Simulation summary

Ni2YB2C (space group I4/mmm), uniaxially strained by -2% along [001] | MACE-MPA-0 (machine-learned potential) | volume 10.8 Å³ per atom
wurtzite GaSb (space group P63mc), +1% (0001) biaxial strain | GGA-PBEsol | calculated band gap 0.00 eV [measured: GaSb (P63mc): band gap 0.84 eV (nanostructure, monochromated valence EELS onset)]
ordered Sn0.5Ge0.25Si0.25 (space group P-4m2), pressurized to 6 GPa | GGA-PBE | calculated smallest direct gap 0.418 eV
CdCuAl2 (space group P-3m1) | TPSS | calculated band gap 0.00 eV